Calculated properties

At the r²SCAN level, ZnMgC in F-43m, no. 216 shows a cell volume per atom of 12.1 A^3/atom. According to r²SCAN, PbSnF8 in Cmmm has a cell volume per atom of 13.9 A^3/atom. According to r²SCAN, Rh5Be4Si in R-3m has a cell volume per atom of 10.9 A^3/atom. According to r²SCAN, NiHg7OF in C2/m has a cell volume per atom of 20.7 A^3/atom. At the r2SCAN+rVV10 level, ThCs2As2 in Ibam, no. 72 shows a cell volume per atom of 45.3 A^3/atom. At the r²SCAN level, Pt5CoP in P4/mmm, no. 123 shows a cell volume per atom of 15.0 A^3/atom. According to r2SCAN+U, CaFeF6 in Cc has a cell volume per atom of 13.8 A^3/atom. According to r2SCAN+U, MnZrCl6 in R-3 has a cell volume per atom of 24.8 A^3/atom. According to r²SCAN, FeNa3O2 in Imm2, no. 44 has a cell volume per atom of 17.3 A^3/atom. According to r2SCAN+U, NiLiNaF6 in P321, no. 150 has a cell volume per atom of 11.5 A^3/atom. In experiments on Na2MgC2O6 (R-3), the volume is 10.52 Å³/atom (diffraction). According to PBE0, eitelite Na2MgC2O6 has a cell volume per atom of 10.5 A^3/atom. According to r2SCAN+rVV10, ZnPrLiSb2 in P21/m, no. 11 has a cell volume per atom of 26.0 A^3/atom. In experiments on GdH2 (Fm-3m), the volume is 12.43 Å³/atom (diffraction). At the r²SCAN level, GdH2 in Fm-3m, no. 225 shows a cell volume per atom of 12.3 A^3/atom. At the r2SCAN+rVV10 level, HgTl2Br4 in P21, no. 4 shows a cell volume per atom of 33.8 A^3/atom. According to r²SCAN, CuVS3 in Pnma has a cell volume per atom of 18.0 A^3/atom. At the r2SCAN+U level, Sr3BiFe4O12 in Pmm2 shows a cell volume per atom of 11.7 A^3/atom. At the r²SCAN level, Sn5NbCs2 in Cmcm, no. 63 shows a cell volume per atom of 42.7 A^3/atom. According to PBE, WTiP in P-62m, no. 189 has a cell volume per atom of 14.5 A^3/atom. At the r2SCAN+U level, HfMnO3 in Ibca, no. 73 shows a cell volume per atom of 12.4 A^3/atom. According to r²SCAN, Pb4Pd3Na2 in R-3m, no. 166 has a cell volume per atom of 24.0 A^3/atom. According to r2SCAN+rVV10, SnPbSr2S4 in P2/m, no. 10 has a cell volume per atom of 26.5 A^3/atom. According to r²SCAN, La2FeGaO6 in Amm2 has a cell volume per atom of 14.3 A^3/atom. At the r²SCAN level, Hg2Ti5C3 in R-3m, no. 166 shows a cell volume per atom of 13.8 A^3/atom. According to r²SCAN, Rh3VSm2Si4 in C222, no. 21 has a cell volume per atom of 16.9 A^3/atom. According to r²SCAN, Ba5Ga5Sn in P-6m2 has a cell volume per atom of 31.4 A^3/atom. At the r2SCAN+rVV10 level, MnTl2Te2 in Ibam, no. 72 shows a cell volume per atom of 33.2 A^3/atom. According to PBEsol, GaOs2O6 in P42/mnm has a cell volume per atom of 10.4 A^3/atom. According to r2SCAN+rVV10, MoTa3Se2 in P4mm, no. 99 has a cell volume per atom of 18.6 A^3/atom. In experiments on CrCs2O4 (Pnma), the volume is 20.71 Å³/atom (diffraction). At the r²SCAN level, CrCs2O4 in C2/m, no. 12 shows a cell volume per atom of 21.6 A^3/atom. At the r²SCAN level, AcBiTe in Pnma shows a cell volume per atom of 35.9 A^3/atom. At the HSE06 level, Lu6Sr2O11 in P1, no. 1 shows a cell volume per atom of 13.8 A^3/atom. At the PBE level, CsCl-type LaIn in Pm-3m shows a cell volume per atom of 31.1 A^3/atom.